1. ferroelectric NaNO2, at p = 5 GPa: HSE06@PBE theoretical smallest direct gap 4.408 eV; vs expt.: NaNO2 (Imm2) at ambient pressure: optical gap 3.14 eV (single crystal, 298 K, approximate, optical absorption edge)
2. Sc2 Zn2 Zr3 (R3m, no. 160): HISS theoretical band gap 0.00 eV
3. Ag2 Ba1 S2 Se1 Sr1 (Cm, no. 8): PBEsol hole mass (harmonic mean over directions) 0.754 m_e, shear modulus (Hill average) 21.80 GPa, Young's modulus (Hill average) 56.92 GPa, highest zone-centre vibration of the computed cell 264.1 cm⁻¹, energy of mixing from Ba2Ag2S2Se and Sr2Ag2S2Se in the C2/m structure 4.475 meV/atom, Poisson's ratio (Hill average) 0.306
4. Hf3TiCN3 (I4mm): PBEsol density of states within about 0.2 eV of the Fermi level 0.295 states/eV per atom, shear modulus (Hill average) 187.1 GPa, Young's modulus (Hill average) 456.2 GPa, elastic constant C11 604.4 GPa, elastic constant C12 111.5 GPa, elastic constant C13 110.7 GPa
5. white tin (Sn), ε_biax = +1.6% in the (100) plane, all other strains zero: OFR2 density of states within about 0.2 eV of the Fermi level 0.477 states/eV per atom, mean Fermi velocity 12.34 10⁵ m/s, energy relative to the unstrained cell 4.622 meV/atom, mean in-plane stress, positive in tension 1.814 GPa
6. Cd2HgMg2S5 (R3m): r²SCAN density 4.310 g/cm³, mean distance to the nearest neighbour 2.491 Å, lattice constant a 4.105 Å, lattice constant c 50.23 Å, mean distance from the Mg site to its 4 nearest neighbours 2.474 Å
7. Ir4 Sr1 Y1 (F-43m, no. 216): PBEsol lowest optical phonon at the zone centre (negative if imaginary) 70.81 cm⁻¹
8. Na2SrS2 (P-3m1): PET-MAD-S 1.6 (machine-learned potential) shear modulus (Hill average) 24.93 GPa, Young's modulus (Hill average) 62.01 GPa, elastic constant C11 75.38 GPa, elastic constant C12 25.21 GPa, elastic constant C13 25.30 GPa, elastic constant C33 61.87 GPa
9. cubic MgZrF6: DD-RSH-CAM theoretical smallest direct gap 14.10 eV
10. Al1 In2 N4 Y1 (Pm, no. 6): SevenNet-l3i5 (machine-learned potential) bulk modulus 135 GPa
11. zinc-blende AlP (F-43m, no. 216), +1.5% equibiaxial strain in (111): GFN1-xTB (tight binding) energy relative to the unstrained cell 4.160 meV/atom, mean in-plane stress, positive in tension 2.064 GPa
12. wurtzite HgS: LDA volume 24.7 Å³/atom; vs expt.: HgS (F-43m): volume 25.05 Å³/atom (diffraction)
13. B1 Be2 F2 Fr1 O3 (R32, no. 155): rSCAN mean electron effective mass 0.45 m_e
14. Rb4AuBr3 (Cmmm): HSE06 (remark: without LO-TO splitting) highest zone-center phonon frequency 87 cm-1
15. KInO2 (P63/mmc): HSE06 mean electron effective mass 0.32 m_e
16. Ag1 F3 Zn1 (Pm-3m, no. 221): HSE06 theoretical band gap 3.81 eV